Ga₅Y₃O₄ [C2]
functional: TM
remark: doubtful: it includes the strain energy of another functional's geometry
formation energy from the elements: -1.6 eV atom⁻¹

MoNbTaP₃ [R3]
functional: PET-MAD-S 1.6 (machine-learned potential)
bulk modulus: 174 GPa

B₃P₂N [P3m1]
functional: HISS
theoretical energy band gap: 1.5 eV

Zn₃HgCdSe₅ [Imm2]
functional: PET-OMAD-S (machine-learned potential)
formation energy from the elements: -0.5 eV atom⁻¹

Cd₂Sn₂As₂BiSb [C2], +2.4% uniaxial deformation along [100]
functional: GGA-PBEsol
minimum optical phonon frequency ω_min at the Γ point (imaginary modes negative): 30.79 cm⁻¹

CuAgSrGe₂ [I-4m2]
functional: GGA-PBEsol
volume per atom: 19 Å^3/atom

Lu₃LaO₆ [Pmn2₁], +1% equibiaxial strain in (100)
functional: r²SCAN
longest O bond length in the first coordination shell: 2.989 Å
lattice strain Δd/d_0 of the (100) planes: -0.587 %

Si3GeSn2 [P3m1], -0.75% biaxial strain in the (0001) plane
functional: vdW-DF3-opt2
near-Fermi-level density of states (DOS, window half-width ≈ 0.2 eV): 0.028 states/eV per atom
strain-induced change in total energy: 1.405 meV atom⁻¹
average in-plane stress (tensile positive): -1.083 GPa

CdPb₃Te₃S [Pmmm]
functional: r2SCAN+rVV10+SOC
formation energy from the elements: -0.4 eV atom⁻¹

Pd8B3C [P422]
functional: r²SCAN
minimum optical phonon frequency ω_min at the Γ point (imaginary modes negative): -177.2 cm⁻¹

Hg₂Cd₄S₃TeSe₂ [Cm], -2.4% equibiaxial strain in (001)
functional: Stillinger-Weber (force field)
strain-induced change in total energy: 11.14 meV atom⁻¹
average in-plane stress (tensile positive): -2.829 GPa

cubic barium silicide, uniaxial [001] strain of +1.5%, laterally clamped
functional: r²SCAN
minimum optical phonon frequency ω_min at the Γ point (imaginary modes negative): 56.46 cm⁻¹

pyrochlore V₂Lu₂O₇
functional: r2SCAN-L
near-Fermi-level density of states (DOS, window half-width ≈ 0.4 eV): 0.289 states/eV per atom
spin polarization near the Fermi level: 99.24 %
highest spin moment of any atom: 0.987 Bohr magnetons
expt.: ordered moment 0.97 μB (powder, for V, 5 K, SQUID saturation moment per V)

HgK₂SiS₄ [I-42m]
functional: r²SCAN
directionally averaged hole effective mass (harmonic mean): 1.544 m₀

SbNO [Cc]
functional: G0W0+BSE
E_B of the lowest-lying direct exciton: 0.730 eV
E_opt (first bright exciton): 2.672 eV
real part of the complex refractive index at 589 nm with excitonic effects: 2.233

BeCN₂ [I-4m2], -2% uniaxial deformation along [001]
functional: r²SCAN
remark: without LO-TO splitting
top zone-centre optical mode: 2205 cm⁻¹

AgBaO₂ [Cmcm]
functional: HSE
near-Fermi-level density of states (DOS, window half-width ≈ 0.2 eV): 0.301 states/eV per atom

Tl₂Al₂SSe₃ [P3m1], (0001) in-plane biaxial strain of -3%, no out-of-plane cell relaxation
functional: r²SCAN
remark: doubtful: the gap is so narrow that the bands may be crossed or inverted
theoretical energy band gap: 0.1 eV

GaPO₂S₂ [P1]
functional: HSE
volume per atom: 20 Å^3/atom

V₂ScN₃ [Immm]
functional: r²SCAN
near-Fermi-level density of states (DOS, window half-width ≈ 0.2 eV): 0.605 states/eV per atom
isotropically averaged Drude plasma energy: 4.787 eV
directionally averaged resistivity–mean free path product: 8.300 10⁻¹⁶ Ω m²

Al₆NP₂As₃ [P3m1]
functional: GGA-PBEsol
formation energy from the elements: -0.4 eV atom⁻¹

AlNbZr [P6₃/mmc]
functional: GGA-PBEsol
minimum optical phonon frequency ω_min at the Γ point (imaginary modes negative): 101.7 cm⁻¹

SiGeCl₄ [Pmn2₁], +1% equibiaxial strain in (100)
functional: rVV10
strain-induced change in total energy: 0.373 meV atom⁻¹
average in-plane stress (tensile positive): 0.203 GPa

MoNb [Imma]
functional: GGA-PBEsol
formation energy from the elements: -0.1 eV atom⁻¹